Simulation summary

FeCs4O4 [#86] was studied in PBE, where its volume equals 27.4 Å³ per atom.
Within PBEsol, BePt2 [#63] is found to have a volume of 12.6 Å³ per atom.
TcNiNa2O4 [#10] was studied in r2SCAN+U, where its volume equals 10.7 Å³ per atom.
Within r2SCAN, LiSbSiO5 [#15] is found to have a volume of 11.6 Å³ per atom.
Ca2CoO3 [Fddd] was studied in r2SCAN+U, where its volume equals 12.3 Å³ per atom. Experimentally, Ca2CoO3 (Cm) has a volume of 19.71 Å³/atom (diffraction).
AsTeCl [P3m1] was studied in r2SCAN+rVV10, where its volume equals 26.7 Å³ per atom.
Within r2SCAN+rVV10, (NH4)2B4O7·H2O [#5] is found to have a volume of 9.1 Å³ per atom.
TaLaO4 [#15] was studied in HSE06, where its volume equals 14.0 Å³ per atom. In experiments on TaLaO4 (Cmc21), the volume is 13.63 Å³/atom (diffraction).